When NaNCO (R3m) at ambient pressure is measured, the volume is 13.93 Å³/atom (diffraction). We ran PW91 on NaNCO [R3m, No. 160] (at 7.5 GPa) and found that its volume is 12 Å³/atom.